DFT results

zircon-type VScO4, under biaxial strain of +3% in the (110) plane | GGA-PBEsol | atomic volume 11.9 Å³/atom; vs experimental value: unstrained VScO4 (I41/amd): volume = 11.79 Å³/atom (296 K, diffraction)
C6H13ClN2 in Cmc2_1, P = 2 GPa | HSE06+D3(BJ) | effective mass of electrons 1.13 m_0
Te2AsPCl2 in Cm | DD-PBE0+SOC (remark: doubtful: the k-points may have missed a band edge, or a crossing of bands) | calculated band gap 1.00 eV
LiBSe2 in I-42d | SevenNet-l3i5 (machine-learned potential) | C44 29.26 GPa | polycrystalline Poisson's ratio ν (Hill average) 0.280 | polycrystalline longitudinal sound velocity 4.287 km s⁻¹ | speed of sound (shear waves, polycrystal) 2.371 km s⁻¹ | Debye temperature from elastic constants 298.9 K
FeNi3 in P6_3/mmc | HSE06 hybrid DFT | DOS within ~0.2 eV of E_F 0.295 states/eV per atom | spin polarization ratio near the Fermi energy -13.86 % | maximum atom-resolved spin moment 3.462 Bohr magnetons; vs experimental value: FeNi3 (Cu3Au type, Pm-3m): ordered moment = 2.97 μB (for Fe, ordered, neutron diffraction)
LuV4Cu3O12 in Im-3 | DFT-LDA | net spin moment 0.00 μ_B/atom
Zn2HgMg2Te5 in R3m | HSE06 hybrid DFT | calculated minimum direct energy gap 1.417 eV
NiCo3Fe3 in I4mm, +2.4% biaxial (110) strain at constant perpendicular cell length | r2SCAN meta-GGA | net spin moment 2.10 μ_B/atom